LAK predicts that antifluorite Li2Te has a formation energy of -1.10 eV per atom. As measured, Li2Te (Fm-3m) has a formation enthalpy of -85 kcal/mol (298 K).
r2SCANh predicts that triclinic TlSbS2 (remark: of the electrons alone, at long wavelengths) has a refractive index of 2.80 and a birefringence of 0.601.
rev-vdW-DF2 gives tetragonal TbPO4 a formation energy of -3.17 eV per atom. Measurements on it find a formation enthalpy of -1969 kJ/mol (powder, 298.15 K, oxide-melt solution calorimetry).
HSE06+D3 gives KEuGeS4 in P2_1 a calculated minimum vertical gap between the valence and conduction bands of 1.01 eV. Measurements on it find a band gap of 1.71 eV (monoclinic).